{"compound": "ordered Si0.25Ge0.75", "space_group": "P3m1, #156", "method": "AM05", "remark": "doubtful: it includes the strain energy of another functional's geometry", "enthalpy of formation [eV per atom]": 0.04}
{"compound": "NaCl-type NdO", "expt.": "formation enthalpy -574.3 kJ/mol (rocksalt, powder, high temperature oxide melt solution calorimetry)", "method": "SevenNet-l3i5 (machine-learned potential)", "enthalpy of formation [eV per atom]": -2.73}
{"compound": "α-SnO", "space_group": "P4/nmm, #129", "system": "2D sheet, 1L", "method": "r²SCAN+rVV10", "remark": "doubtful: it includes the strain energy of another functional's geometry", "enthalpy of formation [eV per atom]": -1.38}
{"compound": "Ta2NbVO10", "space_group": "Pm, #6", "method": "rSCAN", "remark": "doubtful: it includes the strain energy of another functional's geometry", "enthalpy of formation [eV per atom]": -2.81}
{"compound": "CoAl2", "space_group": "P2/m, #10", "method": "MACE-MPA-0 (machine-learned potential)", "enthalpy of formation [eV per atom]": -0.34}
{"compound": "TiPtSiGe", "space_group": "Pmn21, #31", "method": "PET-OMAD-S (machine-learned potential)", "enthalpy of formation [eV per atom]": -0.60}
{"compound": "α-SnS", "space_group": "Pnma, #62", "system": "2D sheet, 1L", "method": "PET-OMat-S (machine-learned potential)", "remark": "doubtful: it includes the strain energy of another functional's geometry", "enthalpy of formation [eV per atom]": -0.43}
{"compound": "D019 Mg0.25Cd0.75", "expt.": "formation enthalpy -20.8 kJ/mol for MgCd3 (298 K)", "method": "PET-OMat-S (machine-learned potential)", "enthalpy of formation [eV per atom]": -0.07}
{"compound": "GeAsSe", "space_group": "Pnna, #52", "method": "PET-OMat-S+D3(BJ) (machine-learned potential)", "enthalpy of formation [eV per atom]": -0.12}
{"compound": "Rb2Se3", "space_group": "Cmc21", "method": "DFT-PBEsol", "enthalpy of formation [eV per atom]": -0.80}
{"compound": "LaNi2P2", "space_group": "I4/mmm", "method": "DFT (r2SCAN)", "enthalpy of formation [eV per atom]": -1.06}
{"compound": "InAl2N2As", "space_group": "P3m1", "method": "r²SCAN+D3(BJ)", "enthalpy of formation [eV per atom]": -0.48}